HfGeSi₂O₈ (space group P3m1, No. 156) / r²SCAN / formation enthalpy: -2.8 eV/atom
Pt₂Pd₃Ge₂Sn₃ (space group P3m1, No. 156), at 2 GPa / r²SCAN / D(E) averaged from about 0.2 eV below to about 0.2 eV above EF: 0.443 states/eV per atom
SnSi₇C₅Ge₃ (space group Pm, No. 6) / PBEsol / V/N: 14 Å³ per atom
YNi₄B (space group P6/mmm, No. 191), +1.2% biaxial strain in the (10-10) plane / r²SCAN / length of lattice vector c: 6.965 Å / calculated density: 7.497 g/cm^3 / average distance from each atom to its closest neighbor: 2.240 Å / minimum first-shell distance around B: 2.026 Å / longest center-to-vertex distance in the B coordination polyhedron: 2.040 Å / out-of-plane strain normal to (101̄0): -0.911 %
BiFeO₃ (space group R3c, No. 161), +2% biaxial strain in the (10-10) plane / LDA / D(E) averaged from about 0.2 eV below to about 0.2 eV above EF: 0.659 states/eV per atom / spin polarization ratio near the Fermi energy: -64.66 % / largest on-site spin moment: 2.200 Bohr magnetons / strain energy: 4.941 meV/atom / mean in-plane stress σ∥ (positive = tensile): 3.546 GPa [experimental value: unstrained BiFeO3 (perovskite, R3c): ordered moment 3.7 μB (for Fe, neutron diffraction)]
B2 PdCu (space group Pm3̄m, No. 221) / PBEsol / formation enthalpy: -0.1 eV/atom [experimental value: formation enthalpy -25.3 kJ/mol]
chalcopyrite CuInS₂ (space group I4̄2d, No. 122), +0.75% uniaxial strain along [110] / PBEsol / strain energy: 0.203 meV/atom / tension-positive uniaxial stress: 0.534 GPa
ScGe₂NbO₆ (space group Amm2, No. 38), -2% biaxial strain in the (001) plane / PBE / V/N: 14 Å³ per atom
half-Heusler ScPdSb / rev-vdW-DF2 / bulk elastic modulus: 105 GPa
Hf2TiSnS8 (space group Cm), -1.5% biaxial strain in the (100) plane / PBE+D3(BJ) / longest center-to-vertex distance in the Ti coordination polyhedron: 2.509 Å / out-of-plane strain normal to (100): 0.776 %
BC8 Sn / PET-MAD-S 1.6 (machine-learned potential) / V/N: 32 Å³ per atom [experimental value: Sn (I41/amd): volume 27.05 Å³/atom (diffraction)]
In₃GaP₄ (space group P4̄3m, No. 215) / PBE+D3(BJ) / formation enthalpy: -0.2 eV/atom
Sr₂ZrRuO₆ (space group I4/m, No. 87), +1.2% uniaxial strain along [100] / SevenNet-0 (machine-learned potential) / strain energy: 0.876 meV/atom / tension-positive uniaxial stress: 1.742 GPa
ZrTiO₄ (space group I4̄m2, No. 119), -1.5% uniaxial strain along [001] / HSEsol / calculated Eg^dir: 3.849 eV [experimental value: unstrained ZrTiO4 (alloy, Pbcn): band gap 3.65 eV (diffuse reflectance at room temperature)]
Al₂B₄N₃P₃ (space group Cm, No. 8) / PBE+D3(BJ) / V/N: 13 Å³ per atom
ZnB₁₂C₂ (space group R3̄m, No. 166) / PET-OMAD-S (machine-learned potential) / shear modulus (VRH average): 191.4 GPa / E_Hill: 434.3 GPa / C11: 509.3 GPa / C12: 106.2 GPa / C13: -24.64 GPa / C33: 649.7 GPa
NbMo (space group Pm3̄m, No. 221) / PBE / D(E) averaged from about 0.2 eV below to about 0.2 eV above EF: 0.607 states/eV per atom / average band velocity magnitude at EF: 8.141 10⁵ m/s
NbRuN₂ (space group P6̄, No. 174) / rSCAN / calculated bandgap energy: 0.0 eV
Cu₂AlGaSe₄ (space group P3̄m1, No. 164) / PBE / lowest optical phonon frequency at Γ (imaginary shown as negative): -27.03 1/cm
LaTeCl (space group P4/nmm), -1.2% uniaxial strain along [110] / r²SCAN (remark: without LO-TO splitting) / top zone-centre optical mode: 246 1/cm
A15 Nb₃Sb, -3.6% biaxial strain in the (001) plane / AM05 / V/N: 17 Å³ per atom [experimental value: unstrained Nb3Sb (Pm-3n): volume 18.24 Å³/atom (diffraction)]
L10 PtHg / MACE-MPA-0 (machine-learned potential) / formation enthalpy: 0.1 eV/atom
β-pyrochlore RbOs₂O₆ / PBE / V/N: 15 Å³ per atom [experimental value: volume 14.37 Å³/atom (300 K, diffraction)]
MgLiBi (space group F4̄3m, No. 216) / PBEsol+SOC (remark: doubtful) / average band velocity magnitude at EF: 6.518 10⁵ m/s